{"formula": "IrRh2Zn", "sg": "I-4m2", "xc": "SevenNet-0 (machine-learned potential)", "mean atomic volume [Å^3/atom]": 14}
{"formula": "TaW2", "sg": "Fd-3m", "case": "keeping the TaV2 lattice", "xc": "r²SCAN", "dimensionless electron–phonon coupling λel-ph": 1.032, "mean free path of electrons at 300 K [nm]": 2.166}
{"formula": "chalcopyrite-type CuPN2", "case": "+1.6% axial strain in the [001] direction", "xc": "GGA-PBEsol", "mean atomic volume [Å^3/atom]": 10}
{"formula": "Y4GaSi3", "sg": "Cm", "xc": "MACE-MPA-0 (machine-learned potential)", "softest optical mode frequency at q = 0 (negative if unstable) [cm^-1]": 101.4}
{"formula": "ullmannite-type IrBiTe", "xc": "HSE", "calculated VBM–CBM gap [eV]": 1.0}
{"formula": "LiNbPtZn", "sg": "F-43m", "xc": "LDA", "softest optical mode frequency at q = 0 (negative if unstable) [cm^-1]": 190.5}
{"formula": "ZrCuSn", "sg": "P6_3mc", "case": "under biaxial strain of +1.5% in the (0001) plane, other dimensions fixed", "xc": "GGA-PBEsol", "density of electronic states g(E) within roughly 0.2 eV on either side of the Fermi level [states/eV per atom]": 0.371, "E_strained − E_unstrained [meV/atom]": 7.396, "average of the two in-plane principal stresses (tension taken as positive) [GPa]": 4.242}
{"formula": "Cd2SnS2Te", "sg": "P3m1", "xc": "r²SCAN", "enthalpy of formation [eV atom⁻¹]": -0.5}
{"formula": "Ta2WReP4", "sg": "P-6m2", "xc": "GGA-PBEsol", "remark": "without LO-TO splitting", "maximum zone-center phonon frequency (no LO-TO splitting) [cm^-1]": 441}
{"formula": "HfZr3P2", "sg": "I4mm", "xc": "GGA-PBEsol", "enthalpy of formation [eV atom⁻¹]": -1.1}
{"formula": "CaAuCu", "sg": "Imm2", "xc": "LDA", "softest optical mode frequency at q = 0 (negative if unstable) [cm^-1]": 62.74}
{"formula": "ScGaAl", "sg": "Pmma", "xc": "GGA-PBEsol", "enthalpy of formation [eV atom⁻¹]": -0.6}
{"formula": "La2ZnSn", "sg": "Pmm2", "xc": "r2SCAN+rVV10", "enthalpy of formation [eV atom⁻¹]": -0.6}
{"formula": "Rh3Sn", "sg": "Pm-3m", "case": "keeping the Ni3Sn lattice", "xc": "LDA", "density of electronic states g(E) within roughly 0.2 eV on either side of the Fermi level [states/eV per atom]": 0.786, "mean Fermi velocity ⟨vF⟩ [10⁵ m/s]": 4.048}
{"formula": "Ga2Al2N3P", "sg": "P3m1", "xc": "HSE12s", "remark": "without LO-TO splitting", "maximum zone-center phonon frequency (no LO-TO splitting) [cm^-1]": 773}
{"formula": "CdHfSb", "sg": "P4/nmm", "case": "keeping the ZnHfSb lattice", "xc": "GGA-PBEsol", "softest optical mode frequency at q = 0 (negative if unstable) [cm^-1]": 77.06}
{"formula": "Sr2Ni2In3Sn3", "sg": "C2", "xc": "HSE", "density of electronic states g(E) within roughly 0.4 eV on either side of the Fermi level [states/eV per atom]": 0.336, "enthalpy of mixing ΔH_mix from the I4mm end members SrNiSn3 and SrNiIn3 [meV/atom]": -19.25}
{"formula": "CaMgY4O8", "sg": "Amm2", "xc": "GGA-PBEsol", "calculated VBM–CBM gap [eV]": 3.2}
{"formula": "Mo7Cu", "sg": "P4/mmm", "xc": "r²SCAN", "density [g/cm3]": 10.01, "mean nearest-neighbour (NN) spacing [Å]": 2.703, "length of lattice vector a [Å]": 6.206, "c lattice constant [Å]": 3.168, "⟨dNN⟩ (Cu site, 14-fold coordination) [Å]": 2.889}
{"formula": "MgVO3", "sg": "Cmcm", "case": "biaxial ε∥ = +1.6%, (100) plane", "xc": "HSE", "mean atomic volume [Å^3/atom]": 14, "observed": "unstrained MgVO3 (Cmmm): volume = 13.88 Å³/atom (diffraction)"}
{"formula": "Sr3Bi2Se6", "sg": "R-3m", "xc": "r2SCAN+D3(BJ)-ATM", "direction-averaged hole mass mh (harmonic mean) [m₀]": 0.725}
{"formula": "HgHfF6", "sg": "Fm-3m", "xc": "GGA-PBEsol", "mean atomic volume [Å^3/atom]": 20}
{"formula": "Rb2InBi", "sg": "Cmcm", "case": "on the lattice of Rb2AuBi", "xc": "r²SCAN", "mean nearest-neighbour (NN) spacing [Å]": 3.286, "⟨dNN⟩ (In site, 2-fold coordination) [Å]": 3.053}
{"formula": "Bi2Se5", "sg": "C2/m", "xc": "rVV10", "remark": "without LO-TO splitting", "maximum zone-center phonon frequency (no LO-TO splitting) [cm^-1]": 188}
{"formula": "GaIn4P2As3", "sg": "Imm2", "case": "+3% biaxial strain in the (001) plane", "xc": "r²SCAN", "maximum distance from Ga to its first-shell neighbors [Å]": 2.522, "strain perpendicular to the (001) plane [%]": -3.200}
{"formula": "GaAl2BN4", "sg": "R3m", "xc": "TASK", "calculated direct band gap [eV]": 4.404}
{"formula": "La3AgN3", "sg": "P4/mmm", "xc": "PET-OMat-S (machine-learned potential)", "remark": "without LO-TO splitting", "maximum zone-center phonon frequency (no LO-TO splitting) [cm^-1]": 436}
{"formula": "MgLa4Zn", "sg": "P4/mmm", "xc": "BEEF-vdW", "enthalpy of formation [eV atom⁻¹]": -0.1}
{"formula": "SnPtS2Se2", "sg": "P-3m1", "case": "+2% biaxial strain in the (0001) plane", "xc": "LDA", "density of electronic states g(E) within roughly 0.2 eV on either side of the Fermi level [states/eV per atom]": 0.148}
{"formula": "Y5SbP4", "sg": "Immm", "case": "+6.75% shear deformation between [010] and [001]", "xc": "r²SCAN", "mean nearest-neighbour (NN) spacing [Å]": 2.842, "distance from phosphorus to the closest atom in its first coordination shell [Å]": 2.801, "maximum distance from P to its first-shell neighbors [Å]": 2.946}
{"formula": "ScPdIn5", "sg": "P4/mmm", "xc": "PET-OMAD-S (machine-learned potential)", "enthalpy of formation [eV atom⁻¹]": -0.4}
{"formula": "ScYO3", "sg": "P2_1/m", "xc": "r2SCAN+D3(BJ)", "enthalpy of formation [eV atom⁻¹]": -3.7}